We ran r²SCAN+rVV10 on Cl1 F1 Hg2 I2 [Cm] and found that its ΔH_f is -0.73 eV atom⁻¹. We ran DFT-r2SCAN on rubidium hexafluoroarsenate [R-3] and found that its ε_∞ is 1.97, its lowest Γ-point optical vibrational wavenumber is 68 1/cm and its top of the phonon spectrum at Γ with the LO–TO correction applied is 729 1/cm. When Ac1 Ge1 Sn1 [Cmcm] is calculated with DFT-PBEsol, the resistivity of a square wire of width 8 nm at 300 K is 40.0 micro-ohm cm. When SrTiGeO5 [P21/c] is calculated with DFT-r2SCAN, the V/N is 12.8 Å3/atom. Experimentally, SrTiGeO5 (P21/c) has a volume of 12.75 Å³/atom (diffraction). When Co3 Os1 Sb12 [R-3] is calculated with DFT-r2SCAN, the net magnetic moment μ is 0.00 μ_B/atom. When Ir1 Lu2 Pd1 [Fm-3m] is calculated with DFT-PBEsol, the net magnetic moment μ is 0.00 μ_B/atom. We ran r²SCAN+rVV10 on Ag2 Cs3 Li1 Te3 [P3m1] and found that its net magnetic moment μ is 0.00 μ_B/atom. We ran r²SCAN+D4 on C1 Hg1 N1 S1 [C2/m] and found that its ε(0) is 9.3. We ran DFT-HSE06 on Sr3SnTe4 [Pm-3m] and found that its computed E_g^dir is 1.01 eV and its computed band gap in the presence of spin-orbit coupling is 0.67 eV. When Ba1 Pt2 Ra3 [R3m] (wavelength: 633, thickness: 10) is calculated with r²SCAN, for the best-conducting or the mean polarisation (remark: above a zero of ε1 at 2.17 eV that is too damped to count), the lowest plasmon energy for the most conductive or the average polarisation is 6.32 eV. When IrTeI [P21/m] is calculated with r²SCAN+rVV10, the computed energy band gap is 0.65 eV. When Mn1 Ni3 O4 [I4/mmm] is calculated with r²SCAN+U, the V/N is 9.6 Å3/atom.